Computed values

CaAlTaO5 [C2/c] by r2SCAN → incompressibility 121 GPa
orthorhombic inverse perovskite Ca3GeO [Pnma] by r2SCAN → theoretical band-gap energy 0.43 eV [observed: Ca3GeO (Imma): band gap 0.8 eV (powder, diffuse reflectance)]
Mn2NaAsTe [P4mm] by HSE06 → site magnetic moment (max.) 4.29 Bohr magnetons, J_s 0.00 T, energy gain of the FM state over the most stable alternative spin configuration -290 meV per magnetic atom
ReNaO4 [P-43m] by r2SCAN → incompressibility 33 GPa
Pb2Bi4Sb2Te11 [R3m] by r2SCAN → atomic volume 35.5 Å³ per atom
SbTeI [Pnma] by r2SCAN+rVV10 → volumetric mass density 5.86 g/cc, decomposition energy ΔE_d (compound minus competing phases) -26 meV per atom, cohesion energy 2.51 eV/atom [observed: density 5.96 g/cm³ (298 K, X-ray)]
cubic elpasolite LuNaRb2F6 by HSE06 → E_f -3.43 eV/atom
Li2Ga2PbSn [P63mc] by PBE → atomic volume 22.9 Å³ per atom
YFeB2O6 [R-3] by r2SCAN+U → atomic volume 10.4 Å³ per atom
CuNaTe [Pnma] by r2SCAN+rVV10 → magnetic moment per atom 0.00 μB/atom
Ga4NiLi2 [P4/mmm] by r2SCAN → atomic volume 15.2 Å³ per atom
KB2H7 [P2_12_12_1] by r2SCAN → volumetric mass density 1.06 g/cc, cohesion energy 3.24 eV/atom
Ba3BeO3Te [P63/mmc] by PBE → atomic volume 26.0 Å³ per atom
Tl8Sb3S9 [Cm] by r2SCAN+rVV10 → volumetric mass density 6.74 g/cc, decomposition energy ΔE_d (compound minus competing phases) 60 meV per atom, cohesion energy 3.10 eV/atom, density of states at the Fermi level 0.57 per eV per atom
AuCoSe2Br4 [Cc] by r2SCAN+rVV10 → atomic volume 27.1 Å³ per atom
SnBa2 [Pnma] by r2SCAN+rVV10 → atomic volume 43.2 Å³ per atom
Ba2TiVO6 [I4mm] by r2SCAN+U → incompressibility 130 GPa
goethite (FeO(OH)) [Pnma] by r2SCAN+U+rVV10 → site magnetic moment (max.) 3.92 Bohr magnetons, J_s 0.00 T, energy gain of the FM state over the most stable alternative spin configuration -162 meV per magnetic atom [observed: ordered moment 4.45 μB (for Fe, at 15 K, by neutron diffraction, on a powder), saturation magnetisation 0.0025 T (α, goethite, 298 K, approximate, weak ferromagnetism of antiferromagnet)]
CaFeO2Cl [P21/m] by r2SCAN+U → magnetic moment per atom 0.00 μB/atom
YZr2Cu4Si4 [Immm] by PBE → G 75 GPa, Young's modulus E 190 GPa
Rb2TaCl4F2 [C2/m] by r2SCAN+rVV10 → volumetric mass density 3.89 g/cc, decomposition energy ΔE_d (compound minus competing phases) 7 meV per atom, cohesion energy 4.35 eV/atom
Pt2Mg3LiAs [Cmme] by r2SCAN → E_f -0.72 eV/atom
Pt2RuHf [P4/mmm] by r2SCAN → incompressibility 256 GPa
RbKAuAs [Pbcm] by HSE06 → theoretical direct band gap 1.58 eV
PtBaF4 [I4/mcm] by r2SCAN → E_f -2.72 eV/atom
SrGeO3 [P212121] by PBE → magnetic moment per atom 0.00 μB/atom
NbCuO3F [P-1] by r2SCAN → atomic volume 12.5 Å³ per atom [observed: volume 12.44 Å³/atom (diffraction)]
Ba3Cu2S2F4 [Cmmm] by DD-r2SCANH with spin-orbit coupling → theoretical band-gap energy 3.23 eV
V5Cs2O13 [C2] by r2SCAN+U (remark: the magnetic order is undecided) → magnetic moment per atom 0.05 μB/atom
YMgPt [P-62m] by r2SCAN → volumetric mass density 8.04 g/cc, decomposition energy ΔE_d (compound minus competing phases) -84 meV per atom, cohesion energy 4.85 eV/atom, density of states at the Fermi level 0.78 per eV per atom
AuNaS [Cmcm] by HSE06 → theoretical direct band gap 3.22 eV
LiAg3I4 [P-43m] by r2SCAN+rVV10 → E_f -0.52 eV/atom